[GGA-PBE] MgRuP2 (R3m, No. 160), P = 4 GPa: cell volume per atom = 19.9 Å³/atom
[MACE-MPA-0 (machine-learned potential)] LiNbO3-type manganese metatitanate, -3% (0001) biaxial strain: cell volume per atom = 11.1 Å³/atom; vs observed: unstrained MnTiO3 (R-3): volume 10.89 Å³/atom (diffraction)
[GGA-PBE] LaAsS3 (P21/m, No. 11): cell volume per atom = 23.1 Å³/atom
[PET-OMat-S (machine-learned potential)] full-Heusler Rh2FeSn (Fm-3m, No. 225): cell volume per atom = 15.3 Å³/atom
[GFN1-xTB (tight binding)] zinc-blende BP (F-43m), -1.2% biaxial strain in the (110) plane: cell volume per atom = 11.7 Å³/atom; vs observed: unstrained BP (F-43m): volume 11.68 Å³/atom (diffraction)
[PW91] aluminium nitride (AlN) (F-43m, No. 216), P = 3 GPa: cell volume per atom = 10.5 Å³/atom; vs observed: AlN (P63mc) at ambient pressure: volume 10.43 Å³/atom (diffraction)
[GGA-PBEsol] Pb4Se3Te (R-3m): cell volume per atom = 29.6 Å³/atom
[MACE-MPA-0 (machine-learned potential)] KBiRu2O6 (P4/mmm): cell volume per atom = 12.6 Å³/atom
[GGA-PBE] Y3TaO7 (C2221, No. 20): cell volume per atom = 13.5 Å³/atom; vs observed: volume 13.17 Å³/atom (diffraction)
[PET-OMat-S (machine-learned potential)] elemental manganese (Mn) (Fmmm, No. 69): cell volume per atom = 11.3 Å³/atom; vs observed: Mn (I-43m): volume 12.20 Å³/atom (diffraction)
[PET-OMat-S (machine-learned potential)] Nb2CoAlS2 (Pm, No. 6), uniaxially strained by -0.5% along [100]: cell volume per atom = 15.4 Å³/atom
[SevenNet-l3i5 (machine-learned potential)] Sn2Si7C (P1), +1.2% biaxial strain in the (001) plane (remark: doubtful: it relaxed to a cell whose proportions differ from the given one's by over 8%): cell volume per atom = 20.6 Å³/atom
[GGA-PBEsol] In2Ga2PAs2Sb (Pmm2), -0.8% uniaxial strain along [001]: cell volume per atom = 26.0 Å³/atom
[GGA-PBEsol] CoNiGe (P3m1, No. 156): cell volume per atom = 11.2 Å³/atom
[SevenNet-l3i5 (machine-learned potential)] Ca4PSbO (I4mm, No. 107), +0.8% (001) biaxial strain: cell volume per atom = 24.5 Å³/atom
[r²SCAN] lisitsynite (KBSi2O6), P = 1.5 GPa: cell volume per atom = 12.0 Å³/atom; vs observed: KBSi2O6 (P212121) at ambient pressure: volume 12.23 Å³/atom (diffraction)
[PET-OMat-S (machine-learned potential)] W2Cu3Co3 (Amm2): cell volume per atom = 12.2 Å³/atom
[MACE-MPA-0 (machine-learned potential)] In3Ga2P4As (R3m, No. 160), P = 4 GPa: cell volume per atom = 23.7 Å³/atom
[r²SCAN+D3(BJ)] InGaSe2 (P3m1, No. 156): cell volume per atom = 27.0 Å³/atom
[GGA-PBEsol] hexagonal close-packed palladium, -1% (10-10) biaxial strain: cell volume per atom = 14.5 Å³/atom; vs observed: unstrained Pd (Fm-3m): volume 14.75 Å³/atom (diffraction)
[rev-vdW-DF2] HfZr2TiO8 (C222, No. 21): cell volume per atom = 13.6 Å³/atom
[CHGNet 0.3.0 (machine-learned potential)] μ-Ta7Fe6: cell volume per atom = 14.7 Å³/atom
[GGA-PBEsol] InS (Pnnm): cell volume per atom = 23.1 Å³/atom; vs observed: volume 23.29 Å³/atom (diffraction)
[PET-OMat-S (machine-learned potential)] cubic YSn3: cell volume per atom = 26.4 Å³/atom